First-principles data

Li2HgSnS2Te2 in C2, No. 5, +5.4% shear, axes [010] and [001]; DFT (PBEsol); energy difference ΔE with respect to the unstrained lattice: 4.602 meV/atom; shearing stress (τ): 1.015 GPa
Hg4CdSe2Te3 in R3m; hybrid DFT (HSE06); theoretical E_gap: 0.0 eV
In5Bi3S3 in Pmm2; r2SCAN+D3(BJ) (remark: doubtful: it includes the strain energy of another functional's geometry); formation energy per atom: -0.3 eV per atom
TaCo4Cu in F-43m, +3% biaxial strain in the (001) plane; BEEF-vdW (remark: doubtful); net spin moment: 0.5 μB/atom
C2N2Te2 in P212121, No. 19, at a pressure of 4 GPa; HSE06+D3; theoretical minimum direct band gap: 2.855 eV
ordered Sn0.5Si0.5O2 in Cmmm, No. 65; mBJ; orientationally averaged effective hole mass (harmonic average): 1.691 mₑ
Bi2Si3O9 in P63/m, No. 176, +0.75% biaxial strain parallel to (10-10); DFT (r2SCAN); c: 9.587 Å; theoretical density: 5.506 g/cm³; average nearest-neighbor distance: 1.696 Å; shortest center-to-vertex distance in the Bi coordination polyhedron: 2.153 Å; distance from bismuth to the furthest atom in its first coordination sphere: 2.160 Å; lattice strain Δd/d0 of the (10-10) planes: -0.272 %
Y2AlSi in Amm2, No. 38; MS1; N(E) within ~0.2 eV of EF: 0.627 states/eV per atom; average band velocity magnitude at EF: 3.337 10⁵ m/s
Hf2FeN in P63/mmc, on the lattice of Hf2GaN; PBEsol+SOC; net spin moment: 0.3 μB/atom
Hf3InO in Cmcm, No. 63; MACE-MPA-0 (machine-learned potential) (remark: without LO-TO splitting); ω_max(Γ): 320 cm-1
CrPS3 in C2/m, No. 12, at the lattice parameters of CrPSe3; DFT (r2SCAN); net spin moment: 0.4 μB/atom
Ta3Mo5 in Imm2, No. 44, at a pressure of 8 GPa; HSE12s; cell volume per atom: 16 Å³/atom
KNiSbBr2Cl4 in C2; hybrid DFT (HSE06); formation energy per atom: -1.2 eV per atom
In5AlSb6 in C222, No. 21; hybrid DFT (HSE06); theoretical minimum direct band gap: 0.550 eV
RbTlSc2Se4 in P-6m2, No. 187; DFT (PBEsol); bulk modulus B: 46 GPa
Ta2V3Rh in R-3m; PBEsol+DMFT; largest local d moment surviving at long times in the paramagnet: 0.237 μ_B; maximum instantaneous local moment of a d shell: 1.871 μ_B; effective mass enhancement: 1.200
MgHg5S3Te3 in P3m1, No. 156; MACE-MPA-0 (machine-learned potential); Hill shear modulus: 13.89 GPa; polycrystalline Young's modulus (Hill): 37.28 GPa; C11: 59.96 GPa; C12: 33.24 GPa; C13: 25.88 GPa; C33: 64.03 GPa
InGa2 in I4/mmm, No. 139, under uniaxial strain of +3% in the [100] direction, other dimensions fixed; hybrid DFT (HSE06) (remark: doubtful: differences from other cells or methods may come from unequal k-meshes, smearings or other settings); energy difference ΔE with respect to the unstrained lattice: 3.095 meV/atom; uniaxial stress (tension positive): 0.903 GPa
RbMgCrBr6 in P312, No. 149; M08-HX; largest atomic spin magnetic moment: 3.184 μ_B
HfTiTa2Si8 in P2, No. 3; SevenNet-0 (machine-learned potential); formation energy per atom: -0.5 eV per atom
NiTeMoO6 in P21212, No. 18; DFT (r2SCAN) (remark: not the ground state); net spin moment: 0.2 μB/atom
SiH3F in P21/c, No. 14, +0.75% shear, axes [001] and [010]; DD-r2SCANH; theoretical minimum direct band gap: 10.53 eV
double perovskite Ca3WO6, (100) plane strained biaxially by +1.5%, remaining dimensions unchanged; optB88-vdW; theoretical E_gap: 3.1 eV; vs measured: unstrained Ca3WO6 (P21/c): band gap = 3.6 eV (powder, diffuse reflectance)
FeSbO4 in I41md, No. 109; TPSS (remark: doubtful: it includes the strain energy of another functional's geometry); formation energy per atom: -1.4 eV per atom
ordered Hf3Sn0.5Si0.5 in Pm-3, No. 200; DFT (r2SCAN); cell volume per atom: 21 Å³/atom
Zr2Ti2Zn in Cmmm, No. 65; PET-OMat-S (machine-learned potential); lowest optical-branch frequency at the BZ center (negative for an imaginary mode): 77.49 cm-1
B2 MnPd in Pm-3m, -3% biaxial strain in the (111) plane; WC (remark: not the ground state); cell volume per atom: 14 Å³/atom; vs measured: unstrained MnPd (Pm-3m): volume = 15.63 Å³/atom (diffraction)
RhNiCu3Al5 in P4mm, No. 99, +2% biaxial strain parallel to (100); hybrid DFT (HSE06); cell volume per atom: 13 Å³/atom
Co7Ga in I4/mmm, No. 139; DFT (PBEsol); N(E) within ~0.2 eV of EF: 1.292 states/eV per atom; spin polarization P close to the Fermi level: -75.91 %; Hill shear modulus: 91.40 GPa; polycrystalline Young's modulus (Hill): 242.3 GPa; C11: 302.2 GPa; C12: 194.8 GPa
MgMnH6 in P312, No. 149; TASK (remark: not the ground state); orientationally averaged effective hole mass (harmonic average): 0.760 mₑ; largest atomic spin magnetic moment: 3.313 μ_B
TaPt4S7Se3 in P3m1, No. 156; r2SCAN+D3(BJ); theoretical density: 7.963 g/cm³; average nearest-neighbor distance: 2.432 Å; cell length a: 3.559 Å; c: 27.05 Å; mean bond length between the Pt site and its 6 nearest neighbours: 2.412 Å
VTa8 in I4/mmm, No. 139; PET-OMat-S (machine-learned potential) (remark: without LO-TO splitting); ω_max(Γ): 188 cm-1